Mg2SnP2Te in P1
functional: r²SCANh
mean atomic volume: 27.4 Å3/atom

trigonal Cr3TeIBr6 in P3m1
functional: r²SCAN+rVV10
mean atomic volume: 28.0 Å3/atom

orthorhombic strontium thulium niobium oxide Sr2TmNbO6 in Imm2
functional: r2SCAN meta-GGA
mean atomic volume: 14.2 Å3/atom

FeOF in P31m
functional: r²SCAN+rVV10
mean atomic volume: 10.6 Å3/atom

tetragonal CsCr2S2F in P4/mmm
functional: r²SCAN+rVV10
mean atomic volume: 21.1 Å3/atom

GdPtCu2Zn2 in Cm
functional: r²SCAN+rVV10
mean atomic volume: 15.6 Å3/atom

tetragonal Li9Zn9Pb2 intermetallic in I-4
functional: r2SCAN meta-GGA
mean atomic volume: 15.5 Å3/atom

hexagonal lithium nickel nitride Li2NiN in P6/mmm
functional: DFT (PBE)
mean atomic volume: 11.0 Å3/atom

orthorhombic yttrium iron carbide Y3FeC in Cmcm
functional: DFT (PBE)
mean atomic volume: 21.3 Å3/atom

Ni3Ga2Se2 in R-3m
functional: r2SCAN meta-GGA
mean atomic volume: 15.3 Å3/atom

Ba7Mn16P16 in P4/mmm
functional: r2SCAN meta-GGA
mean atomic volume: 21.6 Å3/atom

rhombohedral (CNCl)3(CCl4) in R3
functional: r²SCAN+rVV10
mean atomic volume: 26.0 Å3/atom

Co2Ni2PdZn5 in P4/mmm
functional: r2SCAN meta-GGA
mean atomic volume: 12.3 Å3/atom

orthorhombic magnesium nickel chromium oxide MgNiCrO4 in Imma
functional: r2SCAN meta-GGA
mean atomic volume: 10.1 Å3/atom

trigonal RbKBe2V2O8 in P-3m1
functional: r²SCAN+rVV10
mean atomic volume: 14.2 Å3/atom

cubic SrCaSn intermetallic in F-43m
functional: r2SCAN meta-GGA
mean atomic volume: 39.3 Å3/atom
expt.: SrCaSn (Pnma): volume = 35.12 Å³/atom (diffraction)

MoP2O8 in C2
functional: r²SCANh
mean atomic volume: 12.6 Å3/atom

orthorhombic LaPt2Al intermetallic in Pnma
functional: r2SCAN meta-GGA
mean atomic volume: 19.9 Å3/atom

triclinic BaBeSi2Te6 in P1
functional: HSEsol
mean atomic volume: 31.8 Å3/atom

Sc3Ru2C3 in Cmcm
functional: r2SCAN meta-GGA
mean atomic volume: 12.8 Å3/atom

CoF3 in Cmmm
functional: HSE06 hybrid DFT
mean atomic volume: 13.8 Å3/atom
expt.: CoF3 (R-3c): volume = 12.09 Å³/atom (diffraction)

cubic cesium thorium fluoride Cs2ThF6 in Fm-3m
functional: r2SCAN meta-GGA
mean atomic volume: 24.2 Å3/atom

orthorhombic scandium tin fluoride Sc2SnF8 in Immm
functional: r²SCAN+rVV10
mean atomic volume: 15.3 Å3/atom

tetragonal NaSr2Cd6 intermetallic in I4_1/amd
functional: r2SCAN meta-GGA
mean atomic volume: 26.7 Å3/atom

orthorhombic FeOBr in Pca2_1
functional: r²SCAN+U+rVV10
mean atomic volume: 21.8 Å3/atom

rhombohedral thallium bismuth cadmium selenide TlBiCdSe3 in R3m
functional: r²SCAN+rVV10
mean atomic volume: 29.4 Å3/atom

stannite Cu2MnSnSe4 in I-42m
functional: DFT (PBE)
mean atomic volume: 24.2 Å3/atom

orthorhombic rubidium lithium beryllium chloride RbLiBeCl4 in Ama2
functional: DFT (PBE)
mean atomic volume: 27.7 Å3/atom

orthorhombic TlNO2 in Amm2
functional: r2SCAN meta-GGA
mean atomic volume: 16.9 Å3/atom

LiBePO4 in Pc
functional: r²SCAN0
mean atomic volume: 9.6 Å3/atom

Hg3BeTe2Cl4 in Cc
functional: r²SCAN+rVV10
mean atomic volume: 27.9 Å3/atom

TaCCl6F2 in P1
functional: r²SCAN+rVV10
mean atomic volume: 23.1 Å3/atom